[SevenNet-l3i5 (machine-learned potential)] Ru4RhAl5 (space group P4/m): lowest optical phonon frequency at Γ (imaginary shown as negative) = 96.24 cm^-1
[GGA-PBEsol] trirutile Ta2VO6, point defect Cu_V, 1 in 4 (remark: not the ground state): total spin magnetic moment of the cell = 8 μ_B, largest on-site spin moment = 1.862 μ_B
[MACE-MPA-0 (machine-learned potential)] Ca2PtAu (space group P4/mmm): Hill shear modulus = 24.45 GPa, VRH Young's modulus = 64.02 GPa, elastic stiffness constant C11 = 82.15 GPa, elastic stiffness constant C12 = 43.64 GPa, elastic stiffness constant C13 = 42.56 GPa, elastic stiffness constant C33 = 81.33 GPa
[DD-RSH-CAM] AgNCO (space group #63): calculated largest energy gap near the Fermi level = 4.600 eV, calculated electronic gap between occupied and empty levels = 4.600 eV; vs observed: optical gap = 4.0 eV (optical)
[DFT-LDA] HgSbTeI(010) (space group #8), 6.4 Å film (remark: doubtful: it includes the strain energy of another functional's geometry): E_surf = 0.45 J/m^2
[rVV10] ordered PtS0.5Se1.5 (space group #11), freestanding sheet, 1 layer: electron affinity = 4.62 eV
[MACE-MPA-0 (machine-learned potential)] Al5PAsSb3 (space group #160): elastic stiffness constant C44 = 25.04 GPa, Voigt-Reuss-Hill Poisson ratio ν_VRH = 0.306, Vickers hardness HV from an empirical formula = 4.129 GPa, aggregate compressional wave velocity VP = 5.070 km/s, isotropic aggregate VS = 2.678 km/s, elastic-constant Debye temperature TD = 299.4 K
[HSEsol] CoPtSe4, sheet: density of states within about 0.4 eV of the Fermi energy = 0.316 states/eV per atom